Computed values

When Bi_Te (site 3 of 4) in Mo4SSe3Te4 (P3m1) (substitution level 1/12) is calculated with PBE+D3(BJ), the lattice constant a is 3.362 Å, the lattice constant c is 26.32 Å, the mean distance from the doped site to its 3 nearest neighbours is 2.889 Å and the change in volume per atom is -0.246 %.
When the (110) facet of ordered Cs0.25K0.75 (P4/mmm) (15.1 Å slab) is calculated with PET-MAD-S 1.6 (machine-learned potential), the surface energy is 0.08 J/m2.
When a sheet of 2H-WS2 (P63/mmc) (3 layers) is calculated with rev-vdW-DF2, the electron affinity is 4.22 eV. Measurements on WS2 (R3m) find an electron affinity of 3.62 eV (film, 1 layer, inverse photoemission with UPS).
We ran PBE+D3(BJ) on the (110) facet of HP3-silicon(IV) sulfide (17.1 Å slab) (remark: doubtful: it includes the strain energy of another functional's geometry) and found that its surface energy is 0.80 J/m2.
When the (001) surface of Cu3Al (Pmmn) (9.0 Å film) is calculated with r²SCAN, the density of states within about 0.2 eV of the Fermi level is 0.299 states/eV per atom.
When AlB3P4 (P-43m) is calculated with PET-OMat-S (machine-learned potential), the volume is 14.0 Å³/atom.
When Cu_i^× in Ga2BiSe4 (P4/nnc) (28-atom supercell, referenced to the pure elements) is calculated with DFT-LDA, the formation energy is 1.24 eV.
When rhombohedral Al4C3 (R-3m) (under -1.5% of biaxial strain in the (0001) plane) is calculated with PBE0, the calculated widest gap near the Fermi level is 2.868 eV and the calculated gap between filled and empty levels is 2.868 eV. Experimentally, unstrained Al4C3 (R-3m) has a band gap of 3.0 eV (approximate value).
When the (001) facet of stannic sulfide (SnS2) (Fd-3m) (7.8 Å slab) is calculated with PBE+D3, the electron affinity is 4.89 eV. Experiment gives SnS2 (2H polytype, hexagonal layered, P-3m1) an electron affinity of 4.16 eV (single crystal, (001) face, 300 K, IPES and XPS secondary electron cut-off).
When the (010) facet of indium monoantimonide (InSb) (Pmmn) (9.1 Å slab) is calculated with GGA-PBE, the surface energy is 0.31 J/m2.
We ran r²SCAN on Si_Ge^× (3-fold site) in SnSi4C3Ge2 (P3m1) (30-atom supercell) and found that its mean outward shift of the defect site's first shell of neighbours is -0.025 Å and its largest shift of a host atom is 0.035 Å.
When VMoC (Cm) (biaxially strained by +1% in the (11-20) plane) is calculated with DFT-LDA, the density of states within about 0.4 eV of the Fermi level is 0.518 states/eV per atom.
When WSiGe (P3212) is calculated with HSE, the calculated smallest direct gap is 0.965 eV.
We ran GGA-PBEsol on the (100) surface of AlNbO4 (P21) (14.6 Å film) and found that its ionization potential is 7.51 eV.
When the (0001) facet of CrSi2-type tantalum digermanide (6.7 Å slab) is calculated with r2SCAN+rVV10, the density of states within about 0.2 eV of the Fermi level is 0.890 states/eV per atom.
When the (001) surface of HfSn (P213) (11.2 Å film) is calculated with GGA-PBE, the density of states within about 0.2 eV of the Fermi level is 0.593 states/eV per atom.